Formula, Space group, System, experiment, Method, Remark, Calculated band-gap energy [eV]
PtAl3, P63/mmc, -, -, WC, -, 0.00
TiZr₂SSe₅, P3m1, in the TiPt₂SSe₅ lattice, -, DFT (LDA), -, 0.00
W2S3Se, R3m, R3m order with 20% unlike pairs, -, HISS+SOC, -, 0.75
rock-salt CsF, Fm-3m, -, band gap = 9.9 eV (rocksalt), GW (G0W0 from PBE), -, 8.32
BeHgGe2N4, C222, -, -, hybrid DFT (HSE06), doubtful, 0.29
SrTl2As2, R-3m, -, -, DFT-PBEsol, -, 0.00
Ti₃Se₄, C2/m, "+3.6% shear, axes [010] and [001]", "unstrained Ti3Se4 (C2/m): band gap = 0 eV (metallic, no gap)", DFT-PBEsol, -, 0.00
V₆CuTeSe, P6̄, in the Ti₆CuTeSe lattice, -, HISS+SOC, -, 0.00
Sr₂ZrPtO₆, I4/m, -, -, N12-SX, -, 3.56
ordered Sc₀.₆Ga₀.₄N, I4̄m2, -, -, B3PW91, -, 3.62
NaRhS₂, R3̄m, -, -, rVV10, -, 0.85
BaCuPTe₄, I4̄, -, -, PBEsol+D3(BJ), doubtful: it relaxed to a cell whose proportions differ from the given one's by over 8%, 0.00
Sr₂Co₂In, Immm, FM ordering, -, DFT-PBEsol, -, 0.00
anhydrous phase B (Mg₁₄Si₅O₂₄), -, under biaxial strain of +2% in the (001) plane, -, r2SCAN-L, -, 5.10
zirconium orthogermanate (ZrGeO₄), P4/nbm, under biaxial strain of +1% in the (001) plane, -, evGW0@r2SCAN, -, 5.61
BaLa₂O₄, Fd3̄m, -, -, DFT (r2SCAN), -, 3.96
BaIn₂, Imma, -, -, hybrid DFT (HSE06), -, 0.00
CuInBr₄, I4̄, -, -, hybrid DFT (HSE06), doubtful: two programs disagree under PBEsol, 2.87
Ca₂IrZnC, P4/mmm, at a pressure of 5 GPa, -, SCAN, -, 0.00
TiSn₂Se₆, R3̄, -, -, rev-vdW-DF2, -, 0.00
Pb2SnCdTe4, R3m, R3m order with 10% unlike pairs, -, evGW0@r2SCAN, -, 0.26
V₅B₆, Cmmm, "+2.4% biaxial strain in (001), no Poisson relaxation", -, TM, -, 0.00
CaSnO3, R-3, +2.25% shear strain between [0001] and [1-100], "unstrained CaSnO3 (R-3): band gap = 4.4 eV (powder, optical absorption)", DD-r2SCANH, -, 6.02
Mn2IrCo2PdGa2, P4mm, -, -, PBEsol+DMFT, -, 0.00